| Crystal | Symmetry | System | lab value | Theory | Remark | Result |
|---|---|---|---|---|---|---|
| cinnabar-type mercury(II) telluride | - | under biaxial strain of -1% in the (11-20) plane | unstrained HgTe (F-43m): volume = 33.85 Å³/atom (diffraction) | DFT-PBEsol | - | V/N 29.5 Å^3/atom |
| monoclinic Ba2SrPbTeS3 | Pm, No. 6 | - | - | DFT-r2SCAN | - | V/N 32.7 Å^3/atom |
| CaAsPN4 | Cc | - | - | BEEF-vdW | - | V/N 13.1 Å^3/atom |
| PtNi3O6 | R3 | +3% biaxial strain in the (0001) plane, other dimensions held | - | LDA+U | - | magnetization M 0.00 μB per atom |
| NbPdSi | P63/mmc | - | - | DFT-HSE06 | - | C33 278.6 GPa; C44 67.13 GPa; Poisson's ratio (Voigt–Reuss–Hill average) 0.346; aggregate compressional wave velocity VP 6.017 km/s; transverse elastic wave velocity in the polycrystal 2.920 km/s; Debye temperature derived from elastic moduli 395.5 K |
| trigonal CaSiSeO6 | P312, No. 149 | - | - | DFT-PBEsol | - | conduction-band effective mass 0.64 m₀ |
| tetragonal copper indium ditelluride | I-42d, No. 122 | - | volume = 29.33 Å³/atom (diffraction) | PET-MAD-S 1.6 (machine-learned potential) | - | V/N 30.3 Å^3/atom |
| tetragonal VMo2B2 | P4/mbm, No. 127 | - | - | PET-OMAD-S (machine-learned potential) | - | lowest optical-branch frequency at the BZ center (negative for an imaginary mode) 156.3 cm^-1 |
| tetragonal Sc3SiO | P4/mbm, No. 127 | - | - | DFT-HSE06 | - | V/N 16.0 Å^3/atom |
| ZnLi3 | I4/mmm | - | - | DFT-PBEsol | - | E_form -0.08 eV atom⁻¹ |
| tetragonal Nb3Au2 | I4/mmm, No. 139 | under biaxial strain of -2.4% in the (001) plane | unstrained Nb3Au2 (I4/mmm): a = 3.38, c = 15.18 Å (diffraction) | DFT-r2SCAN | - | a-axis length 3.320 angstrom; c-axis lattice parameter 15.70 angstrom; D_calc 12.91 g/cm3; ⟨dNN⟩ 2.816 angstrom; shortest Nb–X distance (X in the first shell) 2.813 angstrom; longest Nb–X distance (X = first-shell neighbor) 3.320 angstrom |
| monoclinic As4SeS3Cl4 | Cm, No. 8 | - | - | SevenNet-0+D3(BJ) (machine-learned potential) | doubtful: it relaxed to a cell whose proportions differ from the given one's by over 8% | E_form -0.49 eV atom⁻¹ |
| orthorhombic ordered Sn0.125Ge0.625Si0.25 | Pmm2, No. 25 | - | - | DFT-PBEsol | - | lowest optical-branch frequency at the BZ center (negative for an imaginary mode) 64.26 cm^-1 |
| orthorhombic LaYInGe | Amm2, No. 38 | - | - | DFT-PBEsol | - | electronic DOS in a window of about ±0.4 eV centered on the Fermi energy 0.767 states/eV per atom; maximum phonon frequency at Γ (simulation cell) 176.7 cm^-1 |
| tetragonal ordered InAs0.5P0.25Sb0.25 | I-4, No. 82 | - | - | HISS+SOC | - | calculated direct band gap 0.723 eV; harmonic average of the effective mass of holes over crystal directions 0.110 m₀ |
| tetragonal LuCoPO | P4/nmm, No. 129 | under biaxial strain of -1.5% in the (001) plane | - | PBEsol+DMFT | - | largest local d moment surviving at long times in the paramagnet 0.256 Bohr magnetons; instantaneous d-shell moment (maximum over sites) 1.391 Bohr magnetons; ratio of the quasiparticle effective mass to the band mass 1.458 |